Simulation summary

compound	space group	case	method	result	expt.
Sr₄SeS₃	C2/m	-	AMSET without the carriers' screening of phonons (r2SCAN's bands fitted to HSE06's, with spin-orbit coupling)	share of polar phonons in the pure crystal's scattering of holes at 600 K 98 %; ratio of the best axis's peak power factor with holes at 600 K by AMSET to the worst axis's at that doping 1.9; peak power factor with holes at 600 K by AMSET along the best axis 4.1 μW/(cm K²); conductivity with 10¹⁹ holes per cm³ at 600 K by AMSET 6 S/cm; mobility with 10¹⁹ holes per cm³ at 600 K by AMSET 3 cm²/(V s)	-
scandium carbide Sc₅C	R3̄m	-	r²SCAN	volume 21.7 Å³/atom	-
tungsten oxide W₁₈O₄₉	P2/m	-	r²SCAN	volume 13.2 Å³/atom	volume 13.16 Å³/atom (diffraction)
copper arsenide Cu₅As	Cmmm	-	r²SCAN	magnetic moment 0.00 μB/atom	-
AgIn3As2Se2	P-4m2	-	r2SCAN+rVV10	magnetic moment 0.00 μB/atom	-
LiMgAlH6	P321	-	an optimally tuned hybrid (PBE-based)	calculated excess of the least direct gap over the band gap, by the optimally tuned hybrid 0.23 eV; tuned share of exact exchange at short range 44.6 %; spread of the Wannier function that it's tuned on 1.16 Å²	-
lead copper oxide PbCu₂O₂	C2/c	(1 1 1) facet	r²SCAN	surface energy 0.48 J/m2	-
cubic Na₃SbSe₄	-	-	AMSET without the carriers' screening of phonons (r2SCAN's bands fitted to HSE06's, with spin-orbit coupling)	mobility of electrons at 600 K by AMSET 6 cm²/(V s); peak power factor with electrons at 600 K by AMSET 1.4 μW/(cm K²); Seebeck coefficient with 10¹⁹ electrons per cm³ at 600 K by AMSET -305 μV/K; peak figure of merit with electrons at 600 K for an assumed lattice 0.08; mobility of electrons at 600 K by AMSET along the second-best axis 6 cm²/(V s); rate at which polar phonons scatter electrons in the pure crystal at 600 K 396.3 per ps	-
platinum arsenide PtAs	P3̄m1	-	the bands' velocities (r2SCAN, with PBEsol's spin-orbit correction)	plasma energy in r2SCAN, with any correction for spin-orbit coupling 6.46 eV	-
PrPdSn	P-62m	-	r²SCAN	shear modulus 44 GPa; Young's modulus 114 GPa	-
HgCd2Se2S	Cmc21	-	r2SCAN+rVV10	lattice thermal conductivity along a at 300 K by the Boltzmann equation in r2SCAN 0.93 W/(m K); lattice thermal conductivity along b at 300 K by the Boltzmann equation in r2SCAN 0.83 W/(m K); lattice thermal conductivity along c at 300 K by the Boltzmann equation in r2SCAN 1.07 W/(m K); free path beyond which half of the heat is carried at 300 K by the Boltzmann equation in r2SCAN 16.8 nm; mean lattice thermal conductivity with one isotope of each element at 300 K by the Boltzmann equation in r2SCAN 0.95 W/(m K); share of the heat-carrying phonons' scattering that is by four-phonon collisions at 300 K by the Boltzmann equation in r2SCAN 37.0 %	-
silver magnesium gallium sulfide AgMg₂GaS₄	Pmn2₁	-	r2SCAN+rVV10	bulk modulus 65 GPa	-
Cu2Al2Te3S	C2	temperature: 300, mass of: Te, mass: 79.0	Boltzmann equation in r2SCAN, with Te's mass set to 79	share of the lattice thermal conductivity that is tunnelling between modes at 300 K by the Boltzmann equation in r2SCAN, with one element's mass changed 1.26 %; share of the heat-carrying phonons' scattering that is by four-phonon collisions at 300 K by the Boltzmann equation in r2SCAN, with one element's mass changed 10.3 %; free path beyond which half of the heat is carried at 300 K by the Boltzmann equation in r2SCAN, with one element's mass changed 137.6 nm; lattice thermal conductivity along a at 300 K by the Boltzmann equation in r2SCAN, with one element's mass changed 6.45 W/(m K); lattice thermal conductivity along b at 300 K by the Boltzmann equation in r2SCAN, with one element's mass changed 5.29 W/(m K); lattice thermal conductivity along c at 300 K by the Boltzmann equation in r2SCAN, with one element's mass changed 5.91 W/(m K)	-
MgSb₂Te₄	R3̄m	-	HSE06	calculated least direct gap 0.95 eV	-
SrHfSiO₅	C2/c	-	HSE06	calculated least direct gap 6.56 eV	-
Cu₂GeTeSe₂	Cmc2₁	-	r2SCAN+rVV10	volume 22.8 Å³/atom	-
bismuth indium telluride BiIn₂Te₃	P3̄m1	-	r2SCAN+rVV10	density 7.18 g/cm³; energy above competing phases 44 meV/atom; cohesive energy 2.88 eV/atom; states at Fermi level 0.20 per eV per atom	-
monoclinic Cr3Se4	C2/m	-	r2SCAN, from the optical spectrum	plasma energy of the free electrons 1.73 eV	-
calcium vanadium oxide Ca₂V₂O₇	P1̄	-	r2SCAN+rVV10	volume 12.9 Å³/atom	-
Ba₂GeO₄	Pnma	-	r2SCAN0	volume 16.7 Å³/atom	-
niobium zinc silicide Nb₄ZnSi	P4/mcc	(3 1 0) facet	r²SCAN	work function 3.85 eV	-
barium silver cobalt nitride Ba₂AgCoN₂	Pmmm	temperature: 300	HSE06	share of the heat-carrying phonons' scattering that is by four-phonon collisions at 300 K by the Boltzmann equation in HSE06 19.2 %; free path beyond which half of the heat is carried at 300 K by the Boltzmann equation in HSE06 16.5 nm	-
Co3Ni4	I4/mmm	-	r²SCAN	shear modulus 104 GPa; Young's modulus 271 GPa	-
intermetallic HoAu₃Ga₇	R3̄c	(213̄1) facet	r2SCAN+rVV10	surface energy 1.20 J/m2	-